Computed values

r2SCAN run on tetragonal Fe5Nb4Ge in P4/mmm finished: volume = 14.4 Å³/atom
HSE06 run on tetragonal CuMo2Al3 in P4/mmm, (001) plane strained biaxially by -1% finished: volume = 14.7 Å³/atom
SCC-DFTB+LJ (tight binding) run on monoclinic C7H8S in P21, at a pressure of 2 GPa (remark: doubtful) finished: mean electron effective mass = 6.12 m_e
SevenNet-0 (machine-learned potential) run on hexagonal GaNiCr4C2 in P-6m2 finished: shear modulus (Hill average) = 47.37 GPa, Young's modulus (Hill average) = 129.5 GPa, elastic constant C11 = 195.8 GPa, elastic constant C12 = 113.4 GPa, elastic constant C13 = 155.6 GPa, elastic constant C33 = 294.2 GPa
r2SCAN run on rhombohedral ordered Zn0.6Hg0.4Se in R3m finished: density = 6.500 g/cm³, mean distance to the nearest neighbour = 2.508 Å, lattice constant a = 4.134 Å, lattice constant c = 51.38 Å, mean distance from the Zn site to its 4 nearest neighbours = 2.489 Å
HSE06 run on monoclinic PbGe4O9 in C2, +3.6% strain along the [100] axis, no transverse cell relaxation finished: theoretical band gap = 5.24 eV
PBEsol run on tetragonal Al3Ir2Nb in P4/mmm, in the unit cell of NbNi2Al3 finished: theoretical band gap = 0.00 eV
EAM (force field) run on hexagonal Au7Mo in P-6m2 finished: bulk modulus = 160 GPa
vdW-DF-cx run on tetragonal CuPtSrGe2 in I-4m2 finished: density of states within about 0.2 eV of the Fermi level = 0.487 states/eV per atom
PBEsol run on Ru6CoCu in Pm-3 (remark: doubtful: two programs disagree under PBEsol) finished: extinction coefficient at 589 nm = 4.640
PBEsol run on Li5Al2 in C2/c finished: volume = 16.9 Å³/atom
PET-OMAD-S (machine-learned potential) run on tetragonal Al3In2N4P in I-4m2 finished: bulk modulus = 144 GPa
MACE-MPA-0 (machine-learned potential) run on monoclinic Al5InN5Sb in Cm finished: formation energy = -0.76 eV/atom
MACE-MPA-0 (machine-learned potential) run on rhombohedral Al2ZnC in R-3m finished: formation energy = 0.05 eV/atom
r2SCAN run on monoclinic Cu2GeS3 in Cc finished: theoretical band gap = 0.45 eV; vs experiment: band gap = 1.65 eV (powder, 295 K, quantum-efficiency edge)
HSE06 run on orthorhombic Sc2S2Te in Immm, (001) biaxial strain, ε∥ = +3%, ε⊥ = 0 finished: theoretical smallest direct gap = 2.215 eV, hole mass (harmonic mean over directions) = 0.315 m_e, energy relative to the unstrained cell = 20.27 meV/atom, mean in-plane stress, positive in tension = 4.142 GPa
r2SCAN run on SrY2H8 in P4/mmm finished: theoretical band gap = 0.00 eV
PET-OMat-S (machine-learned potential) run on tetragonal RhNiHf2 in P4/mmm finished: volume = 16.7 Å³/atom
r²SCAN+D3(BJ)-ATM run on orthorhombic ordered LaCuAl0.5Ga2.5 in Amm2, uniaxially strained by -1.2% along [001] finished: volume = 18.8 Å³/atom
HSE06 run on rhombohedral Ga4B3Sb7 in R3 finished: theoretical band gap = 1.10 eV
AM05 run on trigonal Fe3Pd2Co3 in P3m1 finished: net magnetic moment = 1.66 μB/atom
r2SCAN run on trigonal Ta4Au3Co in P-3m1 finished: volume = 19.0 Å³/atom
mBJ run on full-Heusler Fe2TiGe finished: theoretical smallest direct gap = 0.863 eV
BLYP run on cubic BiSnAg in F-43m finished: theoretical band gap = 0.00 eV
rev-vdW-DF2 run on tetragonal Al5CuPt4 in P4/mmm finished: refractive index at 193 nm = 1.900, extinction coefficient at 193 nm = 1.812
TM run on tetragonal Co2Mn2Y in I4/mmm (remark: not the ground state) finished: density of states within about 0.2 eV of the Fermi level = 1.204 states/eV per atom, spin polarisation near the Fermi level = 45.98 %, largest spin moment on one atom = 2.382 μB
PBEsol+D3 run on trigonal PbSn4 in P-3m1 finished: volume = 26.5 Å³/atom
HLE17 run on BaS in Pm-3m, at 3 GPa finished: mean electron effective mass = 0.45 m_e
TASK run on trigonal Zr2NaCl6 in P-31m finished: density of states within about 0.2 eV of the Fermi level = 0.986 states/eV per atom
HSE06 run on orthorhombic Al4Ga2LuP7 in Imm2, at a pressure of 0.5 GPa finished: theoretical band gap = 1.75 eV
PBEsol run on monoclinic VHf3O8 in Pm finished: density = 5.165 g/cm³, mean distance to the nearest neighbour = 1.905 Å, lattice constant a = 6.317 Å, lattice constant b = 3.919 Å, lattice constant c = 9.278 Å, β of the conventional cell = 90.85 °
LDA run on tetragonal PtS, (001) plane strained biaxially by +0.75% finished: mean electron effective mass = 1.06 m_e